Simulation summary

MgZnO2 (space group P3m1) (2 + 2 superlattice) was studied in HSE06 hybrid DFT, where its density equals 4.253 g/cm³, its average nearest-neighbour interatomic distance equals 1.974 Å, its length of lattice vector a equals 3.264 Å, its c equals 10.30 Å, its average distance d$_{avg}$ from Zn to the 4 nearest atoms equals 1.983 Å and its average distance d$_{avg}$ from Mg to the 4 nearest atoms equals 1.972 Å.
ordered Mo$_{0.5}$W$_{0.5}$Al$_5$ (space group P312) (1/1 SL) was studied in r2SCAN meta-GGA, where its density equals 5.030 g/cm³, its average nearest-neighbour interatomic distance equals 2.736 Å, its length of lattice vector a equals 4.871 Å, its c equals 8.832 Å, its average distance d$_{avg}$ from W to the 12 nearest atoms equals 2.774 Å and its average distance d$_{avg}$ from Mo to the 12 nearest atoms equals 2.773 Å.
As measured, GeS (Pnma) has a density of 4.24 g/cm³ (orthorhombic, single crystal, calculated from X-ray cell) and a = 10.481, b = 3.646, c = 4.299 Å (diffraction, on the paper's own axes). Within r2SCAN+rVV10, orthorhombic GeS (space group Pnma) is found to have a density of 4.142 g/cm³, an average nearest-neighbour interatomic distance of 2.423 Å, a length of lattice vector a of 10.56 Å, a length of lattice vector b of 3.603 Å, a c of 4.414 Å and an average distance d$_{avg}$ from Ge to the 3 nearest atoms of 2.428 Å.
CeAuSi (space group P6$_3$mc) was studied in DFT (PBEsol), where its density equals 9.552 g/cm³, its average nearest-neighbour interatomic distance equals 2.699 Å, its length of lattice vector a equals 4.266 Å, its c equals 8.057 Å and its average distance d$_{avg}$ from Si to the 3 nearest atoms equals 2.463 Å.
Within r2SCAN meta-GGA, MgTaPtAu (space group P4mm) (3 + 3 superlattice) is found to have a density of 14.95 g/cm³, an average nearest-neighbour interatomic distance of 2.828 Å, a length of lattice vector a of 2.905 Å, a c of 23.57 Å, an average distance d$_{avg}$ from Pt to the 12 nearest atoms of 2.834 Å and an average distance d$_{avg}$ from Au to the 12 nearest atoms of 2.894 Å.
TaSeS (space group P3m1) (3/3 SL) was studied in r2SCAN+D3(BJ), where its density equals 7.800 g/cm³, its average nearest-neighbour interatomic distance equals 2.522 Å, its length of lattice vector a equals 3.385 Å, its c equals 18.80 Å, its average distance d$_{avg}$ from Se to the 3 nearest atoms equals 2.585 Å and its average distance d$_{avg}$ from S to the 3 nearest atoms equals 2.475 Å.
Within r2SCAN meta-GGA, Au2In3 (space group P-3m1) is found to have a density of 10.54 g/cm³, an average nearest-neighbour interatomic distance of 2.818 Å, a length of lattice vector a of 4.594 Å, a c of 6.362 Å and an average distance d$_{avg}$ from Au to the 11 nearest atoms of 3.165 Å.
Cu$_2$ScAlO$_4$ (space group R$\bar{3}$m) (1/1 SL) was studied in r2SCAN meta-GGA, where its density equals 4.805 g/cm³, its average nearest-neighbour interatomic distance equals 1.888 Å, its length of lattice vector a equals 3.031 Å, its c equals 34.27 Å, its average distance d$_{avg}$ from Al to the 6 nearest atoms equals 1.974 Å and its average distance d$_{avg}$ from Sc to the 6 nearest atoms equals 2.069 Å.
Ba$_2$MoWO$_8$ (space group I$\bar{4}$) (1/1 SL) was studied in r2SCAN meta-GGA, where its density equals 5.620 g/cm³, its average nearest-neighbour interatomic distance equals 1.945 Å, its length of lattice vector a equals 5.637 Å, its c equals 12.69 Å, its average distance d$_{avg}$ from W to the 4 nearest atoms equals 1.793 Å and its average distance d$_{avg}$ from Mo to the 4 nearest atoms equals 1.776 Å.
Cu2MoTaTi2 (space group No. 11) ((2+2) SL) was studied in r2SCAN meta-GGA, where its density equals 9.235 g/cm³, its average nearest-neighbour interatomic distance equals 2.632 Å, its length of lattice vector a equals 6.389 Å, its length of lattice vector b equals 3.168 Å, its c equals 8.881 Å and its angle between the a and c axes of the conventional cell equals 91.31 degrees.
SrEu$_2$Bi$_2$ (space group P$\bar{3}$m1) was studied in DFT (PBEsol), where its density equals 7.342 g/cm³, its average nearest-neighbour interatomic distance equals 3.325 Å, its length of lattice vector a equals 5.587 Å, its c equals 6.774 Å and its average distance d$_{avg}$ from Eu to the 11 nearest atoms equals 3.696 Å.
Co$_3$Ru$_3$Al$_5$Ge (space group Cmmm) (2/2 SL) was studied in DFT (PBEsol), where its density equals 7.689 g/cm³, its average nearest-neighbour interatomic distance equals 2.498 Å, its length of lattice vector a equals 4.134 Å, its length of lattice vector b equals 12.40 Å, its c equals 11.59 Å and its average distance d$_{avg}$ from Co to the 8 nearest atoms equals 2.498 Å.
Within DFT (PBEsol), ordered Zn$_{0.5}$Cd$_{0.5}$Se (space group P3m1) (3/3 SL) is found to have a density of 5.522 g/cm³, an average nearest-neighbour interatomic distance of 2.511 Å, a length of lattice vector a of 4.133 Å, a c of 20.48 Å, an average distance d$_{avg}$ from Zn to the 4 nearest atoms of 2.483 Å and an average distance d$_{avg}$ from Cd to the 4 nearest atoms of 2.604 Å.
Within r2SCAN meta-GGA, HfZrGe4 (space group Amm2) (1 + 1 superlattice) is found to have a density of 8.628 g/cm³, an average nearest-neighbour interatomic distance of 2.672 Å, a length of lattice vector a of 3.755 Å, a length of lattice vector b of 3.797 Å, a c of 15.13 Å and an average distance d$_{avg}$ from Hf to the 10 nearest atoms of 2.874 Å.
Within r2SCAN meta-GGA, NiPtGe$_4$ (space group P2$_1$2$_1$2) (2/2 SL) is found to have a density of 9.075 g/cm³, an average nearest-neighbour interatomic distance of 2.423 Å, a length of lattice vector a of 5.710 Å, a length of lattice vector b of 6.015 Å, a c of 5.800 Å and an average distance d$_{avg}$ from Pt to the 6 nearest atoms of 2.520 Å.
Ni$_2$TeSe$_3$S$_3$ (space group P31m) (1/1 SL) was studied in DFT (PBEsol), where its density equals 5.884 g/cm³, its average nearest-neighbour interatomic distance equals 2.387 Å, its length of lattice vector a equals 6.292 Å, its c equals 4.758 Å, its average distance d$_{avg}$ from Se to the 2 nearest atoms equals 2.438 Å and its average distance d$_{avg}$ from S to the 2 nearest atoms equals 2.295 Å.
Li$_2$MnBr$_2$Cl$_2$ (space group Cmmm) (1/1 SL) was studied in DFT (PBEsol), where its density equals 3.368 g/cm³, its average nearest-neighbour interatomic distance equals 2.561 Å, its length of lattice vector a equals 7.787 Å, its length of lattice vector b equals 10.13 Å, its c equals 3.744 Å and its average distance d$_{avg}$ from Br to the 4 nearest atoms equals 2.682 Å.
Ag$_4$SiGeS$_2$Te$_4$ (space group Cm) (2/2 SL) was studied in HSE06 hybrid DFT, where its density equals 5.546 g/cm³, its average nearest-neighbour interatomic distance equals 2.451 Å, its length of lattice vector a equals 7.431 Å, its length of lattice vector b equals 13.26 Å, its c equals 13.45 Å and its angle between the a and c axes of the conventional cell equals 90.00 degrees.
W$_2$IrRh (space group Pmma) (1/1 SL) was studied in r2SCAN meta-GGA, where its density equals 18.56 g/cm³, its average nearest-neighbour interatomic distance equals 2.715 Å, its length of lattice vector a equals 4.450 Å, its length of lattice vector b equals 5.523 Å, its c equals 4.827 Å and its average distance d$_{avg}$ from Ir to the 12 nearest atoms equals 2.759 Å.
Ba$_2$Sr$_2$Hg$_3$Ga (space group Pmm2) (1/1 SL) was studied in r2SCAN meta-GGA, where its density equals 6.650 g/cm³, its average nearest-neighbour interatomic distance equals 3.274 Å, its length of lattice vector a equals 4.406 Å, its length of lattice vector b equals 5.139 Å, its c equals 12.37 Å and its average distance d$_{avg}$ from Sr to the 7 nearest atoms equals 3.462 Å.
Within r2SCAN meta-GGA, HfScNb2 (space group Cmm2) is found to have a density of 8.297 g/cm³, an average nearest-neighbour interatomic distance of 2.811 Å, a length of lattice vector a of 3.402 Å, a length of lattice vector b of 5.010 Å, a c of 9.611 Å and an average distance d$_{avg}$ from Sc to the 14 nearest atoms of 3.270 Å.
Within r2SCAN meta-GGA, Hf$_2$ZrTaW$_4$Si$_4$ (space group Amm2) (1/1 SL) is found to have a density of 12.86 g/cm³, an average nearest-neighbour interatomic distance of 2.589 Å, a length of lattice vector a of 8.843 Å, a length of lattice vector b of 5.084 Å, a c of 8.482 Å and an average distance d$_{avg}$ from Ta to the 15 nearest atoms of 2.990 Å.
MoWB4 (space group R3m) (1 + 1 superlattice) was studied in r2SCAN meta-GGA, where its density equals 9.774 g/cm³, its average nearest-neighbour interatomic distance equals 1.936 Å, its length of lattice vector a equals 3.015 Å, its c equals 20.92 Å, its average distance d$_{avg}$ from Mo to the 10 nearest atoms equals 2.341 Å and its average distance d$_{avg}$ from W to the 10 nearest atoms equals 2.340 Å.
FeCoPt$_2$Ni$_2$ (space group P$\bar{6}$m2) (2/2 SL) was studied in DFT (PBEsol), where its density equals 13.98 g/cm³, its average nearest-neighbour interatomic distance equals 2.425 Å, its length of lattice vector a equals 4.059 Å, its c equals 10.36 Å, its average distance d$_{avg}$ from Co to the 11 nearest atoms equals 2.566 Å and its average distance d$_{avg}$ from Fe to the 11 nearest atoms equals 2.576 Å.